First-principles data

lithium metaaluminate (LiAlO₂) in I4̄2d, on the lattice of LiGaO2
functional: HSE
computed smallest direct gap: 6.797 eV

Sn₅GeAs₆ in Cm
functional: HSE06+D3(BJ)
computed smallest direct gap: 0.605 eV

dimagnesium silicide (Mg₂Si) in Fm3̄m, +1.2% uniaxial strain along [001]
functional: GGA-PBEsol
remark: doubtful: the gap is so narrow that the bands may be crossed or inverted
computed smallest direct gap: 1.818 eV
experimental value: unstrained Mg2Si (antifluorite, Fm-3m): smallest direct gap 2.27 eV (E0 transition at k = 0, tentative assignment, electroreflectance)

antimony sulfide bromide (SbSBr) in P3m1, on the lattice of InSBr
functional: r2SCAN+rVV10
computed smallest direct gap: 1.402 eV
experimental value: unstrained SbSBr (SbSI type, Pnma): band gap 2.22 eV

B₂NP in R3m, +4.5% biaxial strain in the (10-10) plane, other dimensions held
functional: QSGW
computed smallest direct gap: 1.975 eV

potassium niobium oxide (KNbO₃) in R3̄
functional: HSE
computed smallest direct gap: 5.558 eV

Ga₄HgSb₄Te in R3m, +1% uniaxial strain along [11-20]
functional: B3PW91
computed smallest direct gap: 0.623 eV

hafnium trisulphide (HfS₃) in P2₁/m, +3.6% shear strain between [100] and [010]
functional: r2SCANh
computed smallest direct gap: 1.906 eV
experimental value: HfS3 (monoclinic ZrSe3-type, P21/m): smallest direct gap 2.3 eV (nanostructure, UV-vis-NIR absorption)

caesium nitrate (CsNO₃) in R3m
functional: TASK
computed smallest direct gap: 4.281 eV

Cd₂HgS₂Te in P3m1
functional: HISS
computed smallest direct gap: 0.446 eV
hole mass (harmonic mean over directions): 0.223 m_e

ordered Ba₀.₇₅Sr₀.₂₅HfO₃ in Amm2, +2.4% biaxial strain in the (001) plane
functional: HSE
computed smallest direct gap: 5.079 eV

zinc-blende GaSb in F-43m
functional: GGA-PBEsol
remark: doubtful: the gap is so narrow that the bands may be crossed or inverted
computed smallest direct gap: 0.027 eV
experimental value: band gap 0.72 eV (sphalerite, at Γ)

K2NiF4-type C2S, +2% biaxial strain in the (100) plane
functional: optB86b-vdW
computed smallest direct gap: 5.039 eV

AlB₂N₂P in I4̄m2, +3% uniaxial strain along [110], other dimensions held
functional: HSE
computed smallest direct gap: 2.264 eV

Zn₃S₂Se in P6₃mc
functional: HISS
computed smallest direct gap: 3.251 eV

Rb2SeBr4 in I4/mmm, +2% biaxial strain in the (110) plane, other dimensions held
functional: DD-RSH-CAM
computed smallest direct gap: 4.537 eV